Calculated properties

* RbZn2BO3Br2 (R32, #155): HSE06 a-axis length 4.994 Å, lattice parameter c 29.80 Å [measured: a = 4.982, c = 29.2 Å (single crystal, 293 K, single-crystal X-ray diffraction)]
* LiNbO3-type zinc metagermanate, point defect Zr_Zn, substituted fraction x = 1/8: r²SCAN a-axis length 5.053 Å, lattice parameter c 14.36 Å, average nearest-neighbor distance at the 3-coordinate dopant site 2.038 Å, ΔV/V (per-atom volumes) 11.63 %
* Chevrel-phase KMo6S8: r²SCAN a-axis length 9.342 Å, lattice parameter c 11.70 Å [measured: a = 9.24, c = 11.57 Å (rhombohedral, hexagonal axes)]
* Sc8SiAs3Te4 (R-3m, #166), point defect I_Te (site 1 of 2), substituted fraction x = 1/8: r²SCAN a-axis length 7.977 Å, lattice parameter c 20.13 Å, average nearest-neighbor distance at the 6-coordinate dopant site 3.135 Å, ΔV/V (per-atom volumes) 0.640 %